Computed values

PbTi2O5 in Ima2 was studied in HSE06, where its calculated band gap E<sub>g</sub> equals 3.55 eV.
YIrGa4 in Pmma was studied in r2SCAN, where its enthalpy of formation equals -0.61 eV atom⁻¹.
MnB2 in R-3m was studied in r2SCAN, where its bulk modulus equals 185 GPa. As measured, MnB2 (P6/mmm) has a bulk modulus of 169.9 GPa (powder, X-ray diffraction in a diamond anvil cell).
Co2NaF6 in P1 was studied in r2SCAN+U, where its maximum on-site magnetic moment equals 3.12 μB, its saturation magnetic polarisation J<sub>s</sub> equals 0.10 T and its energy of the lowest non-ferromagnetic order relative to the ferromagnetic state equals -88 meV per magnetic atom.
Within r2SCAN+D4, CdF2·2H2O in C2/m is found to have a cell volume per atom of 9.7 Å3/atom.
RbCuF4 in Pmmn was studied in r2SCAN, where its enthalpy of formation equals -2.21 eV atom⁻¹.
trigonal La<sub>4</sub>Mn in P-3m1, #164 was studied in r2SCAN, where its maximum on-site magnetic moment equals 4.25 μB, its saturation magnetic polarisation J<sub>s</sub> equals 0.21 T, its spin polarization ratio at the Fermi energy (absolute value) equals 28 % and its energy of the lowest non-ferromagnetic order relative to the ferromagnetic state equals 135 meV per magnetic atom.
Within PBE, hexagonal CsI in P6<sub>3</sub>/mmc, #194 is found to have an enthalpy of formation of -1.53 eV atom⁻¹. As measured, CsI (Pm-3m) has a formation enthalpy of -337 kJ/mol (298 K).